| crystal | symmetry | case | theory | remark | result | lab value |
|---|---|---|---|---|---|---|
| SnPbSSe | R$\bar{3}$m | (10$\bar{1}$0) surface, thickness t = 6.0 Å | HSE | doubtful: it includes the strain energy of another functional's geometry | surface energy 0.3 J/m² | - |
| Li$_8$PbNa$_7$S$_8$ | Cm | middle dopant–dopant configuration | r²SCAN | - | interaction energy of the pair (negative for attraction) -0.770 eV | - |
| PdY$_2$As$_2$ | P6$_3$mc | - | GGA-PBEsol | - | volume 21 Å³ per atom | - |
| 3R-CuScO$_2$ | - | - | HISS | - | computed widest gap near the Fermi level 4.286 eV; computed gap between filled and empty levels 4.286 eV | optical gap 3.88 eV (3-layer polytype, powder, UV-vis absorption spectra) |
| AlGa$_2$InSb$_4$ | P$\bar{4}$2m | Hg$_{Ga}$ center, sublattice concentration 1/8 | HSE | doubtful: it includes the strain energy of another functional's geometry | substitution energy 1.1 eV | - |
| SnSi$_3$C$_2$Ge$_2$ | P3m1 | - | WC | - | density of states within about 0.4 eV of the Fermi level 0.122 states/eV per atom | - |
| Fe$_4$RuZr$_5$ | P4/mmm | - | r²SCAN | doubtful | volume 17 Å³ per atom | - |
| Au$_4$NiMg$_2$ | I4/mmm | - | GGA-PBEsol | - | lattice constant a 5.495 Å; lattice constant c 7.896 Å | - |